{"compound": "MnRh₂NiAl₄", "space_group": "Cmmm", "method": "GGA-PBE", "net magnetic moment [μB/atom]": 0.12}
{"compound": "K₂Cr₈O₁₇", "space_group": "C2/m", "method": "r2SCAN meta-GGA", "net magnetic moment [μB/atom]": 0.59}
{"compound": "Pb2FeBiO6", "space_group": "Fm-3m", "system": "at 4 GPa", "method": "r2SCAN+rVV10", "net magnetic moment [μB/atom]": 0.49}
{"compound": "Ba₂FeO₃", "space_group": "C2/c", "method": "r2SCAN meta-GGA", "net magnetic moment [μB/atom]": 0.00}
{"compound": "Cr₄MnFeB₄", "space_group": "P4/m", "method": "DFT-LDA", "net magnetic moment [μB/atom]": 0.22}
{"compound": "rutile MnF2", "space_group": "P42/mnm", "system": "+1.2% biaxial strain in the (001) plane", "method": "HSE03", "remark": "not the ground state", "net magnetic moment [μB/atom]": 1.67}
{"compound": "L21 Co₂CrSi", "method": "RPBE", "net magnetic moment [μB/atom]": 1.00}
{"compound": "SrLaFe2O6", "space_group": "P4/mmm", "system": "+2% uniaxial strain along [001]", "method": "optB88-vdW", "net magnetic moment [μB/atom]": 0.63}
{"compound": "NaMgCrF6", "space_group": "P321", "method": "r2SCAN meta-GGA", "net magnetic moment [μB/atom]": 0.33}
{"compound": "NiAlF5", "space_group": "C2/m", "system": "-0.8% biaxial strain in the (001) plane", "method": "GGA-PBEsol", "net magnetic moment [μB/atom]": 0.00}
{"compound": "Na₂NiO₆", "space_group": "R3̄", "system": "at the lattice parameters of Na₂PdO₆", "method": "GGA-PBEsol", "net magnetic moment [μB/atom]": 0.17}
{"compound": "CsCl-type FeCo", "method": "LAK", "net magnetic moment [μB/atom]": 2.44, "experimental value": "saturation moment per atom 2.35 μB (CsCl type (B2), atomically ordered)"}
{"compound": "TiTaO4", "space_group": "P-4m2", "method": "GGA-PBEsol", "net magnetic moment [μB/atom]": 0.15}
{"compound": "MgNiFe₄O₈", "space_group": "R3m", "system": "ε_biax = -0.8% in the (0001) plane", "method": "LDA+U", "remark": "not the ground state", "net magnetic moment [μB/atom]": 1.57, "experimental value": "MgNiFe4O8 (alloy, Fd-3m): saturation moment per atom 0.2132 μB (nanostructure, 5 K, SQUID saturation magnetization)"}
{"compound": "CrTaTe₄", "space_group": "P2/m", "system": "magnetic moments reversed on every other (100) plane", "method": "HSE06 hybrid DFT", "net magnetic moment [μB/atom]": 0.00}
{"compound": "CoCu", "space_group": "P6₃/mmc", "system": "ε_[11̄00] = +0.8%, uniaxial", "method": "GGA-PBEsol", "net magnetic moment [μB/atom]": 0.77}
{"compound": "MgCoMn₃O₈", "space_group": "R3̄m", "method": "PBE+U", "net magnetic moment [μB/atom]": 0.92}
{"compound": "Cs₂MoNaF₆", "space_group": "Fm3̄m", "system": "ε_biax = +2.4% in the (111) plane", "method": "GGA-PBEsol", "net magnetic moment [μB/atom]": 0.30}
{"compound": "NdLiOS", "space_group": "P4/nmm", "method": "GGA-PBE", "net magnetic moment [μB/atom]": 0.75}
{"compound": "MnCl2", "space_group": "P-3m1", "method": "rSCAN", "remark": "not the ground state", "net magnetic moment [μB/atom]": 1.67}
{"compound": "TiVP₂", "space_group": "Imm2", "system": "ε_biax = +2.4% in the (010) plane", "method": "DFT-LDA", "remark": "doubtful: the smearing may have much effect on the result", "net magnetic moment [μB/atom]": 0.00}
{"compound": "VO₂ (vanadium(IV) oxide)", "space_group": "I4/mmm", "method": "GGA-PBEsol", "net magnetic moment [μB/atom]": 0.32}
{"compound": "L10 NiFe", "system": "ε_biax = -2.4% in the (001) plane", "method": "DFT-LDA", "net magnetic moment [μB/atom]": 1.45, "experimental value": "unstrained Fe0.5Ni0.5 (alloy, Fm-3m): saturation moment per atom 1.65 μB (magnetisation)"}
{"compound": "Na₂Mn₂AsSb", "space_group": "P4mm", "method": "PBE0", "net magnetic moment [μB/atom]": 0.00}